First-principles data

Formula & Space group & Case & Functional & Remark & Result & measured \\
\hline
monoclinic SrMnCl₄ & P2/m & in the unit cell of CaMnCl₄ & PBEsol & - & maximum atom-resolved spin moment 4.319 μB & - \\
zinc silver manganese oxide ZnAg$_2$Mn$_2$O$_6$ & R$\bar{3}$ & - & MVS & - & maximum atom-resolved spin moment 3.140 μB & - \\
AmS2 & P21/m & - & HISS & not the ground state & maximum atom-resolved spin moment 5.741 μB & - \\
hafnium chromium nitride HfCr$_2$N & Cm & - & HSE06 & doubtful & maximum atom-resolved spin moment 3.255 μB & - \\
lutetium vanadium oxide LuVO$_3$ & Pnma & at 15 GPa & r2SCAN & - & maximum atom-resolved spin moment 1.823 μB & LuVO3 (Pnma) at ambient pressure: ordered moment 1.2 μB (single crystal, for V, single-crystal neutron diffraction and spherical neutron polarimetry) \\
cubic perovskite RbNiF$_3$ & - & - & PBEsol & - & maximum atom-resolved spin moment 1.555 μB & - \\
strontium chromium oxide SrCrO$_2$ & P4/mmm & - & r2SCAN & - & maximum atom-resolved spin moment 3.365 μB & - \\
intermetallic FeIr$_2$ & P$\bar{3}$m1 & uud state & PBEsol & - & maximum atom-resolved spin moment 2.394 μB; electronic density of states near the Fermi level (within about 0.4 eV) 1.091 states/eV per atom; spin polarization near E$_F$ -4.63 % & - \\
zinc manganese titanium oxide ZnMn$_2$TiO$_6$ & R3 & (0001)-plane biaxial strain: +0.75% & revPBE0 & - & maximum atom-resolved spin moment 4.341 μB & - \\
Ca2MnSbO6 & C2/m & - & LDA & not the ground state & maximum atom-resolved spin moment 3.768 μB & - \\
sodium iridium fluoride Na$_2$IrF$_6$ & P$\bar{3}$1m & at 10 GPa & HSE06 & - & maximum atom-resolved spin moment 0.620 μB & - \\
intermetallic CrAl & Pm$\bar{3}$m & - & HSE06 & - & maximum atom-resolved spin moment 3.616 μB & - \\
BaBe$_2$NiB$_2$O$_6$F$_2$ & P$\bar{3}$ & - & r2SCAN & - & maximum atom-resolved spin moment 1.702 μB & - \\
lanthanum iridium niobium oxide LaIrNbO$_6$ & P$\bar{3}$1c & - & r2SCAN & - & maximum atom-resolved spin moment 0.635 μB & - \\
MoSn2O6 & P42/mnm & - & LAK & - & maximum atom-resolved spin moment 1.713 μB & - \\
spinel CdCr2Se4 & Fd-3m & - & PBEsol & - & maximum atom-resolved spin moment 2.950 μB & - \\